Calculated properties

R-niobium(V) oxide
functional: r²SCAN
phonon cutoff frequency: 1011 cm⁻¹
frequency of the highest longitudinal optical (LO) mode at the Γ point: 988 cm⁻¹
⟨ωph⟩: 380 cm⁻¹
Debye temperature θD from the average phonon frequency: 730 K
largest gap in the vibrational density of states (VDOS): 0 cm⁻¹
zero-point energy: 70.7 meV/atom

NaDyPd6O8 in Pm-3, no. 200
functional: r²SCAN
remark: may be too low, without LO-TO splitting
phonon cutoff frequency: 597 cm⁻¹

Sr3Y2UP6 in C2/m, no. 12
functional: r2SCAN+rVV10
phonon cutoff frequency: 316 cm⁻¹
frequency of the highest longitudinal optical (LO) mode at the Γ point: 315 cm⁻¹
⟨ωph⟩: 185 cm⁻¹
Debye temperature θD from the average phonon frequency: 355 K
largest gap in the vibrational density of states (VDOS): 41 cm⁻¹
zero-point energy: 34.4 meV/atom

ordered In0.5Ga1.5O3 in Cm, no. 8
functional: r²SCAN
phonon cutoff frequency: 811 cm⁻¹
frequency of the highest longitudinal optical (LO) mode at the Γ point: 811 cm⁻¹
⟨ωph⟩: 367 cm⁻¹
Debye temperature θD from the average phonon frequency: 704 K
largest gap in the vibrational density of states (VDOS): 0 cm⁻¹
zero-point energy: 68.3 meV/atom

γ-germanium nitride
functional: r²SCAN
phonon cutoff frequency: 856 cm⁻¹
⟨ωph⟩: 463 cm⁻¹
Debye temperature θD from the average phonon frequency: 889 K
largest gap in the vibrational density of states (VDOS): 12 cm⁻¹
zero-point energy: 86.2 meV/atom
specific heat at constant volume at 298 K: 0.422 J/g·K

LiMn3(HSeO3)6(SeO3)2 in R-3
functional: r2SCAN+U
phonon cutoff frequency: 3090 cm⁻¹
frequency of the highest longitudinal optical (LO) mode at the Γ point: 3090 cm⁻¹
⟨ωph⟩: 553 cm⁻¹
Debye temperature θD from the average phonon frequency: 1062 K
largest gap in the vibrational density of states (VDOS): 1697 cm⁻¹
zero-point energy: 102.9 meV/atom

SrPdIn2 in Cmcm
functional: r²SCAN
phonon cutoff frequency: 161 cm⁻¹
⟨ωph⟩: 102 cm⁻¹
Debye temperature θD from the average phonon frequency: 196 K
largest gap in the vibrational density of states (VDOS): 0 cm⁻¹
zero-point energy: 19.0 meV/atom
specific heat at constant volume at 298 K: 0.230 J/g·K

C49 titanium disilicide in Cmcm, no. 63
functional: r²SCAN
phonon cutoff frequency: 474 cm⁻¹
⟨ωph⟩: 295 cm⁻¹
Debye temperature θD from the average phonon frequency: 565 K
largest gap in the vibrational density of states (VDOS): 0 cm⁻¹
zero-point energy: 54.8 meV/atom
specific heat at constant volume at 298 K: 0.604 J/g·K
experiment: TiSi2 (Fddd): Debye temperature = 662 K (single crystal, calorimetric, T^3 term of the specific heat)